FeSi-type chromium monosilicide, (001)-oriented surface, 9.2 Å thick film by PBE (remark: doubtful) → work function 4.32 eV; vs experiment: CrSi (P213): work function = 3.47 eV (298 K)
LiPd2Sn (Fm-3m), (110) surface, 4.5 Å film by RPBE (remark: doubtful) → density of states within about 0.2 eV of the Fermi energy 0.430 states/eV per atom
alpha-gallium(III) nitride, (10-10)-oriented surface, 11.0 Å thick film by PBEsol → average nearest-neighbor distance ⟨d_NN⟩ 1.892 Å, slab thickness between the outermost nuclei 9.171 Å, smallest interatomic separation 1.813 Å
trigonal Hg3STe5Zn3 (No. 156) by PBEsol → ΔE_f -0.23 eV per atom
trigonal C3NbTa2 (No. 164), neutral niobium vacancy defect, simulation box of 24 atoms by LDA → density of states within about 0.4 eV of the Fermi energy 0.283 states/eV per atom
orthorhombic PbSe2Sn (No. 25) by LDA → lattice parameter a 4.222 Å, lattice constant b 5.980 Å, c-axis lattice parameter 4.227 Å, ρ_calc 7.528 g/cm^3, average nearest-neighbor distance ⟨d_NN⟩ 2.949 Å, mean bond length at the Se site for 6-fold coordination 2.989 Å
GaS (R-3m) by vdW-DF-C09 → theoretical width of the largest electronic gap close to E_F 1.420 eV, theoretical energy of the lowest unoccupied state relative to the highest occupied state 1.420 eV; vs experiment: GaS (3-layer polytype, R-3m): band gap = 2.55 eV (film, room-temperature photoluminescence)
orthorhombic CN3Ta2W2 (No. 42) by PET-MAD-S 1.6 (machine-learned potential) → G_Hill 180.2 GPa, modulus of elasticity (Hill average) 446.0 GPa, maximum zone-centre phonon frequency ω_max of the modelled cell 621.9 1/cm, alloy formation enthalpy from the Pmm2 parent compounds TaWN2 and TaWC2 -100.3 meV per atom, VRH Poisson's ratio 0.237, longitudinal sound speed in the polycrystalline material 5.834 km s⁻¹
SnGe2Si5 (P3m1) by PBEsol → density of states within about 0.4 eV of the Fermi energy 0.116 states/eV per atom
NbSi6Ta2, (001) film, ~13 Å thick ({0001} of the parent hexagonal lattice), outermost Ta replaced by Mo by PBEsol → average nearest-neighbor distance ⟨d_NN⟩ 2.530 Å, vertical distance between the top and bottom atoms 11.02 Å, nearest-neighbour distance from a substitution site to the rest of the slab 2.431 Å
orthorhombic NiPtSi2 (No. 26), (010)-oriented surface, 5.8 Å thick film by r²SCAN → theoretical band gap 0.00 eV
rock-salt hafnium monocarbide (No. 225) by r²SCAN → density of states within about 0.4 eV of the Fermi energy 0.123 states/eV per atom, G_Hill 194.6 GPa, modulus of elasticity (Hill average) 461.8 GPa, elastic stiffness constant C11 516.2 GPa, elastic stiffness constant C12 110.6 GPa, elastic stiffness constant C44 189.2 GPa; vs experiment: shear modulus = 193 GPa (300 K), Young's modulus = 420 GPa (rocksalt, 298 K), C11 = 500 GPa (B1 NaCl, 298 K), C12 = 114 GPa (B1 NaCl, 298 K), C44 = 180 GPa (B1 NaCl, 298 K)